Calculated properties

Ba2CuO2F2 in I4/mmm, tetragonal, +5.4% shear strain between [110] and [001] by PBEsol+DMFT → largest lasting moment of a d shell in the paramagnet 0.779 μB, largest instantaneous moment of a d shell 0.909 μB
SrSiN2 in Cmce, orthorhombic, on the lattice of BaSiN2 by HSE06 → theoretical band gap 3.28 eV [measured: unstrained SrSiN2 (P21/c): band gap 4.2 eV (powder, diffuse reflectance)]
Mg2SnZnO4 in Pmm2, orthorhombic by r2SCAN+rVV10 (remark: without LO-TO splitting) → top optical phonon 563 cm⁻¹
Co2Al2Si in P-3m1, trigonal, +2% uniaxial strain along [0001] by MACE-MPA-0 (machine-learned potential) → volume 13.1 Å³ per atom
Y6WO12 in R-3, rhombohedral by HISS+SOC → theoretical smallest direct gap 5.220 eV
ScSbGa2O6 in Pcc2, orthorhombic by HLE17 → mean electron mass 1.23 electron masses
α-MoTe2 by TASK → theoretical band gap 1.02 eV [measured: band gap 0.86 eV (2H, 300 K, near-infrared transmission in diamond anvil cell)]
In2TaNbO8 in P2, monoclinic, +1.5% biaxial strain in the (010) plane, other dimensions held by PET-OMAD-S (machine-learned potential) → energy relative to the unstrained cell 6.696 meV/atom, mean in-plane stress, positive in tension 5.745 GPa
In3Ga3AlP7 in R3m by PET-MAD-S 1.6 (machine-learned potential) → bulk modulus 72 GPa
LaLiO2 in R-3m by r2SCAN → volume 17.9 Å³ per atom
HfCo2Ga in Fm-3m, -3% uniaxial strain along [111] by PBEsol → lowest optical phonon at the zone centre (negative if imaginary) 190.2 cm⁻¹
Cs4TlI4Cl in I4, tetragonal, +1.6% uniaxial strain along [100] by r2SCAN → energy relative to the unstrained cell 0.640 meV/atom, uniaxial stress, positive in tension 0.240 GPa